| Crystal | Space group | Case | Method | Remark | Result | lab value |
|---|---|---|---|---|---|---|
| Zr2GaSb3 | P-4m2, No. 115 | Ta at the Zr position (Ta_Zr), 1 in 8 | r2SCAN meta-GGA | - | electronic density of states near the Fermi level (within about 0.4 eV) 0.335 states/eV per atom | - |
| trirutile nickel tantalate(100) surface | - | 4.7 Å film | HSE12s | - | maximum atom-resolved spin moment 1.801 μ_B | - |
| Nb8NiPt3 | I4mm, No. 107 | - | vdW-DF3-opt2 | - | electronic density of states near the Fermi level (within about 0.4 eV) 0.855 states/eV per atom; Nb2Pt–Nb2Ni mixing energy (P4/nmm endmembers as reference) -0.142 meV per atom | - |
| Ca2NH (calcium nitride hydride) | Fd-3m, No. 227 | neutral H interstitial (H_i), 32-atom cell | r²SCAN+D3(BJ) | doubtful | net magnetic moment of the simulation cell (spin only) 0.186 μ_B; maximum atom-resolved spin moment 0.036 μ_B | - |
| Cs2AuMnBr6 | I4/mmm | (100) surface, 3.9 Å film | HISS | - | computed E_gap 1.86 eV | - |
| Mg3Sc3Pd2Au(10-10) surface | P-62m, No. 189 | 6.2 Å film | HSE06 hybrid DFT | - | computed E_gap 0.00 eV | - |
| In7GaAs4Sb4 | Pm, No. 6 | Se at the As position (Se_As) (site 4 of 4), 1 in 8 | OFR2 | doubtful: it includes the strain energy of another functional's geometry | substitution energy E_sub -0.29 eV | - |
| Ni6Cu3Sn2Sb(10-10) surface | P-3m1, No. 164 | 3.6 Å film | r2SCAN meta-GGA | - | computed E_gap 0.00 eV | - |
| BaSrPdAg3Ga4 | I212121, No. 24 | - | MS0 | doubtful: it includes the strain energy of another functional's geometry | Ba2PdAg3Ga4–Sr2PdAg3Ga4 mixing energy (P-4m2 endmembers as reference) -0.929 meV per atom | - |
| SrMg2H6 | P-31m, No. 162 | Ca at the Mg position (Ca_Mg), 1 in 6 | HSE06 hybrid DFT | - | cell parameter a 5.275 Å; unit-cell edge length c 5.117 Å; average distance from the dopant site to its 6 nearest neighbors 2.190 Å; per-atom volume change ΔV/V_0 5.333 % | - |
| monoclinic AlNbO4 | C2/m | Re substituting for Nb, 1 in 6 | optB86b-vdW | - | net magnetic moment of the simulation cell (spin only) 2.001 μ_B; maximum atom-resolved spin moment 1.375 μ_B | - |
| Ta3W2C5 | Immm | - | rMS-RPBEl | - | electronic density of states near the Fermi level (within about 0.2 eV) 0.361 states/eV per atom | - |
| Ta3TeI7 | P63mc, No. 186 | ultrathin sheet, 1 layer | rVV10 | doubtful | electron effective mass m* 1.88 m_e | - |
| HgAsP | R3m | (11-20) surface, 8.7 Å film | HISS+SOC | doubtful: it includes the strain energy of another functional's geometry | surface formation energy 0.47 J m⁻² | - |
| Co2Ni2GeSi3(110) surface | Fmm2, No. 42 | 4.4 Å film | DFT-LDA | - | net spin moment 0.00 μ_B/atom | - |
| hexagonal magnesium diboride | - | Sc at the Mg position (Sc_Mg), 1 in 24 | HSE06 hybrid DFT | - | electronic density of states near the Fermi level (within about 0.4 eV) 0.177 states/eV per atom | - |
| BaRu2AsP | I4mm | Pb substituting for As, 1 in 5 | HSE06 hybrid DFT | - | electronic density of states near the Fermi level (within about 0.4 eV) 0.266 states/eV per atom | - |
| ordered WSe0.5Te1.5 | Cm, No. 8 | As at the Se position (As_Se) (site 2 of 2), 1 in 4 | r²SCAN+rVV10 | - | cell parameter a 28.29 Å; lattice parameter b 3.491 Å; unit-cell edge length c 6.040 Å; average distance from the dopant site to its 3 nearest neighbors 2.520 Å; per-atom volume change ΔV/V_0 -0.809 % | - |
| KSrNb2O6F | Immm | Hf substituting for Nb, 1 in 8 | HISS | doubtful | net magnetic moment of the simulation cell (spin only) 1 μ_B | - |
| Li2SrSe2 | P-3m1, No. 164 | - | SG4 | - | formation enthalpy -1.52 eV atom⁻¹ | - |
| Au3Cu2 | C2/m | (001) surface, 13.4 Å film | r²SCAN+SOC | - | work function φ 4.87 eV | - |
| rh-indium oxide | - | - | MACE-MPA-0 (machine-learned potential) | - | formation enthalpy -1.72 eV atom⁻¹ | formation enthalpy = -925.92 kJ/mol (α, 298 K) |
| Cs2SrCdCl6 | Fm-3m | neutral Sr interstitial, 30-atom cell | DFT-LDA | - | net magnetic moment of the simulation cell (spin only) 0.002 μ_B; maximum atom-resolved spin moment 0.002 μ_B | - |
| Pd2Ge | P31m, No. 157 | Sb at the Pd position (Sb_Pd) (11-fold site), 1 in 18 | GGA-PBEsol | - | electronic density of states near the Fermi level (within about 0.4 eV) 0.253 states/eV per atom | - |
| InGaS3 | P61, No. 169 | P at the S position (P_S) (site 2 of 3), 1 in 18 | HISS | - | computed maximum gap around the Fermi energy 2.070 eV; computed electronic gap between occupied and empty levels 2.070 eV; net magnetic moment of the simulation cell (spin only) 1 μ_B; maximum atom-resolved spin moment 0.462 μ_B | undoped InGaS3 (P61): band gap = 2.73 eV (imaging spectroscopic ellipsometry) |
| Pd5AuIn6 | P2/m | (001) surface, 7.0 Å film | HSEsol | doubtful: it includes the strain energy of another functional's geometry | surface formation energy 1.02 J m⁻² | - |
| Ag2Pt3Cu3 | R-3m | - | BEEF-vdW | - | formation enthalpy -0.02 eV atom⁻¹ | - |
| MgCdZn2O4(100) surface | I-4m2, No. 119 | 6.6 Å film | HSE06 hybrid DFT | - | computed E_gap 1.99 eV | - |
| V2Co2Au | P4/mbm | - | GGA-PBEsol | - | formation enthalpy -0.14 eV atom⁻¹ | - |
| BaGaAl(100) surface | P4/nmm, No. 129 | 11.1 Å film | MACE-MPA-0 (machine-learned potential) | - | surface formation energy 0.52 J m⁻² | - |
| Pb6S2Te3Se | Cm, No. 8 | - | GGA-PBEsol | doubtful | electron effective mass m* 0.12 m_e | - |
| Ti3Ni3GeSi2(10-10) surface | P-62m, No. 189 | 21.0 Å film | MACE-MPA-0 (machine-learned potential) | - | surface formation energy 2.60 J m⁻² | - |